formula; space group; system; method; remark; enthalpy of formation [eV/atom]; observed
Ge3Si3N8; C2, no. 5; -; PET-OMat-S (machine-learned potential); -; -0.6; -
CrFeBr4; Cm; -; LAK; doubtful: it includes the strain energy of another functional's geometry; -1.0; -
TaWC2; Fd-3m; -; PBEsol; doubtful: it includes the strain energy of another functional's geometry; -0.2; -
alpha-tungstic oxide; P4/ncc, no. 130; -; RPBE; doubtful: it includes the strain energy of another functional's geometry; -2.0; WO3 (P21/c): formation enthalpy -842.9 kJ/mol
TiSnSi8C10; R3m, no. 160; -; PET-MAD-S 1.6 (machine-learned potential); -; -0.1; -
HfZrN2; P-3m1; P-3m1 order with 38% unlike pairs; PET-OMat-S (machine-learned potential); -; -1.8; -
BaZrSb6; C2/m, no. 12; -; PBE; -; -0.3; -
NbMoN2; P3m1; -; PBEsol; doubtful: it includes the strain energy of another functional's geometry; -0.6; -
LiBiCl4; C2/m, no. 12; -; PBE+D4; -; -1.4; -
Gd2Fe3Si6; Cmmm; -; PBE+U; -; -0.4; -
CZTSe; I-42m, no. 121; -; LDA; doubtful: it includes the strain energy of another functional's geometry; -0.3; Cu2ZnSnSe4 (I-4): formation enthalpy -392 kJ/mol (calorimetry of direct synthesis from the elements)
Hf2CN; C2/m, no. 12; -; r2SCAN; -; -1.7; -
NaAlTe2; P3m1; -; LDA; doubtful: it includes the strain energy of another functional's geometry; -0.4; -
ruthenium diboride; Fddd, no. 70; -; PET-OMat-S (machine-learned potential); -; -0.1; -
HfZr4Ti3Si8; Pm, no. 6; -; PET-MAD-S 1.6 (machine-learned potential); -; -0.9; -
Hf2VN3; I4/mmm, no. 139; -; PBE; doubtful; -1.4; -